At the PBE level, Sr2TiNbO6 (P4/mmm) (+1.6% biaxial strain in (100), no Poisson relaxation) shows an avg. NN distance r_NN of 2.165 Å, a smallest first-neighbour distance of titanium of 2.003 Å and a first-shell Ti bond distance (max.) of 2.035 Å. At the PW91 level, SrCaPt6O8 (Pm-3) shows a D(E) averaged from about 0.4 eV below to about 0.4 eV above E_F of 0.218 states/eV per atom. At the PBE+D4 level, AgZn3 (P-6m2) (+1.2% biaxial strain in the (0001) plane) (remark: doubtful) shows a D(E) averaged from about 0.2 eV below to about 0.2 eV above E_F of 0.214 states/eV per atom, a mean Fermi speed of 11.98 10⁵ m/s and an energy difference ΔE with respect to the unstrained lattice of 2.160 meV per atom. According to PET-OMAD-S+D3(BJ) (machine-learned potential), ordered Sn0.2Si0.8C (R3m) has a cell volume per atom of 11 A^3/atom. According to rVV10, Ge2Sc2O5 (P-3m1) has an electron effective mass of 0.67 mₑ. At the PBEsol level, Ba3Mn2Se8 (R-3m) shows a formation enthalpy of -1.0 eV atom⁻¹. According to rev-vdW-DF2, HfRh3 (Pm-3m) (-3.6% biaxial strain in the (001) plane) (remark: without LO-TO splitting) has a maximum zone-center phonon frequency (no LO-TO splitting) of 230 cm⁻¹. According to PBEsol, InGaAl2Sb4 (Amm2) (remark: without LO-TO splitting) has a maximum zone-center phonon frequency (no LO-TO splitting) of 317 cm⁻¹. At the rev-vdW-DF2 level, WMoS3Se (R3m) (+3% biaxial strain in (0001), no Poisson relaxation) shows a theoretical lowest direct bandgap of 0.778 eV. According to PET-MAD-S 1.6 (machine-learned potential), Nb2Si3C5 (R3m) has a cell volume per atom of 12 A^3/atom. According to PET-OMAD-S (machine-learned potential), ordered In0.5Ga0.5S (I222) has a formation enthalpy of -0.5 eV atom⁻¹. According to GW (G0W0@PBE), LiMgAs (F-43m) has a theoretical lowest direct bandgap of 2.534 eV. At the LDA level, CuZn3O4 (P3m1) shows a D(E) averaged from about 0.2 eV below to about 0.2 eV above E_F of 0.430 states/eV per atom and a maximum spin magnetic moment on a single atom of 0.000 μB. At the LDA level, Mo3VS7Se (P3m1) (-0.5% biaxial strain in the (0001) plane) (remark: doubtful) shows a cell volume per atom of 17 A^3/atom. In the lab, NbNi3 (Pmmn) shows a = 4.25, b = 5.11, c = 4.54 Å (diffraction, on the paper's own axes). At the r2SCAN level, δ-NbNi3 (under biaxial strain of -1.2% in the (010) plane) shows a lattice parameter a of 4.166 Å, a lattice constant b of 5.114 Å, a lattice constant c of 4.456 Å, a D_calc of 9.409 g/cm^3, an avg. NN distance r_NN of 2.494 Å and a smallest first-neighbour distance of nickel of 2.478 Å. At the PET-OMAD-S (machine-learned potential) level, ordered CdS0.6Se0.4 (Cm) (under biaxial strain of +3% in the (001) plane) shows a cell volume per atom of 27 A^3/atom. At the PBE+U level, Ca3Gd2In2Sb6 (Pbam) shows a maximum spin magnetic moment on a single atom of 6.940 μB. At the r2SCAN level, Ba2PbWO6 (I4/m) (remark: doubtful: it includes the strain energy of another functional's geometry) shows a formation enthalpy of -2.6 eV atom⁻¹. At the PBEsol level, RuSi (P4/nmm) shows a D(E) averaged from about 0.2 eV below to about 0.2 eV above E_F of 0.501 states/eV per atom and a mean Fermi speed of 3.784 10⁵ m/s. When CuAlO2 (R-3m) is measured, the volume is 10.04 Å³/atom (diffraction). According to r2SCAN, 3R-CuAlO2 has a cell volume per atom of 10 A^3/atom. At the HSE06@PBE level, InGaAlN3 (P3m1) (under biaxial strain of -1.5% in the (11-20) plane) shows a theoretical lowest direct bandgap of 3.060 eV. According to MACE-MPA-0 (machine-learned potential), BiRu2AsO6 (R3) (+1% biaxial strain in the (0001) plane, other dimensions held) (remark: doubtful: it relaxed to a cell whose proportions differ from the given one's by over 8%) has an energy difference ΔE with respect to the unstrained lattice of 1.847 meV per atom and a mean in-plane stress σ_∥ (positive = tensile) of 2.287 GPa. At the PBEsol level, InAl2As3 (I-4m2) shows a cell volume per atom of 25 A^3/atom. At the LDA level, ordered Si0.5Ge0.5 (P-3m1) shows a cell volume per atom of 21 A^3/atom.